Simulation summary

According to r2SCAN meta-GGA, As2Au3Rb3 (R-3m, #166) has an electronic contribution to the dielectric constant of 7.32. At the r2SCAN meta-GGA level, Br2HfO (Immm, #71) shows an electronic contribution to the dielectric constant of 3.90, a lowest zone-center optical phonon frequency of -80 cm^-1 and a highest zone-centre phonon wavenumber with the longitudinal-optical (LO) correction of 788 cm^-1. At the r2SCAN meta-GGA level, monoclinic F6Na3Sc shows an electronic contribution to the dielectric constant of 2.00. According to r2SCAN meta-GGA, PbBeO2 (C2221) has an electronic contribution to the dielectric constant of 5.04, a lowest zone-center optical phonon frequency of 53 cm^-1, a highest zone-centre phonon wavenumber with the longitudinal-optical (LO) correction of 1010 cm^-1 and an average frequency of the IR-active modes of 114 cm^-1. At the r2SCAN meta-GGA level, Na2PtC2 (P-3m1) shows an electronic contribution to the dielectric constant of 9.45. According to r2SCAN meta-GGA, NaBi3O4Cl2 (Amm2) has an electronic contribution to the dielectric constant of 4.76. According to r2SCAN meta-GGA, β-BaCu4S3 has an electronic contribution to the dielectric constant of 9.18, a lowest zone-center optical phonon frequency of -19 cm^-1 and a highest zone-centre phonon wavenumber with the longitudinal-optical (LO) correction of 321 cm^-1. According to r2SCAN meta-GGA, LiMgO4P (I-4, #82) has an electronic contribution to the dielectric constant of 2.33, a lowest zone-center optical phonon frequency of 197 cm^-1 and a highest zone-centre phonon wavenumber with the longitudinal-optical (LO) correction of 1132 cm^-1. At the r2SCAN meta-GGA level, K3Nb3O6(BO3)2 (P31m) shows an electronic contribution to the dielectric constant of 4.08, a lowest zone-center optical phonon frequency of 82 cm^-1 and a highest zone-centre phonon wavenumber with the longitudinal-optical (LO) correction of 1412 cm^-1. At the r2SCAN meta-GGA level, Ca2Nb2O7 (Pna2_1, #33) shows an electronic contribution to the dielectric constant of 4.91, a lowest zone-center optical phonon frequency of 36 cm^-1, a highest zone-centre phonon wavenumber with the longitudinal-optical (LO) correction of 891 cm^-1, an ionic contribution to the static dielectric constant of 122.8 and an average frequency of the IR-active modes of 63 cm^-1. According to r2SCAN meta-GGA, orthorhombic MgN2Si (Pna2_1, #33) has an electronic contribution to the dielectric constant of 4.08, a lowest optical phonon frequency of 223 cm^-1, a highest zone-centre phonon wavenumber with the longitudinal-optical (LO) correction of 1036 cm^-1 and a reciprocal effective permittivity for polarons (1/ε∞ − 1/ε0) of 0.125. According to r2SCAN meta-GGA, BrCd2Cl4Li (P-3m1, #164) has an electronic contribution to the dielectric constant of 3.19. At the r2SCAN meta-GGA level, As2Ge2S2Se3 (P-3m1, #164) shows an electronic contribution to the dielectric constant of 32.87. According to r2SCAN meta-GGA, NaNdO6Ti2 (Pmc2_1, #26) has an electronic contribution to the dielectric constant of 5.43, a lowest zone-center optical phonon frequency of 100 cm^-1, a highest zone-centre phonon wavenumber with the longitudinal-optical (LO) correction of 881 cm^-1 and an average frequency of the IR-active modes of 147 cm^-1. At the r2SCAN meta-GGA level, IO2Ta (Cm, #8) shows an electronic contribution to the dielectric constant of 5.90. At the r2SCAN meta-GGA level, K2P2Pt (Cmcm, #63) shows an electronic contribution to the dielectric constant of 8.24. At the r2SCAN meta-GGA level, NaO8Pa2Ta (I-42m, #121) shows an electronic contribution to the dielectric constant of 5.10. Measurements on ClCs (Pm-3m) find an electronic permittivity of 2.6. According to r2SCAN meta-GGA, B2 ClCs has an electronic contribution to the dielectric constant of 2.77. According to r2SCAN meta-GGA, BaS2Sn (P2_1/c, #14) has an electronic contribution to the dielectric constant of 6.28, a lowest zone-center optical phonon frequency of 25 cm^-1 and a highest zone-centre phonon wavenumber with the longitudinal-optical (LO) correction of 302 cm^-1. According to r2SCAN meta-GGA, PbGeSe2 (R3m) has an electronic contribution to the dielectric constant of 23.00. According to r2SCAN meta-GGA, Ta3O7F (Amm2) has an electronic contribution to the dielectric constant of 4.47. At the r2SCAN meta-GGA level, alpha-Cl2Zn shows an electronic contribution to the dielectric constant of 2.99. According to HSE06 hybrid DFT, Mg2GeO4 (Pnma) has an electronic contribution to the dielectric constant of 2.91, a lowest zone-center optical phonon frequency of 74 cm^-1 and a highest zone-centre phonon wavenumber with the longitudinal-optical (LO) correction of 879 cm^-1. According to r2SCAN meta-GGA, LiBiCl4 (P-1) has an electronic contribution to the dielectric constant of 3.84.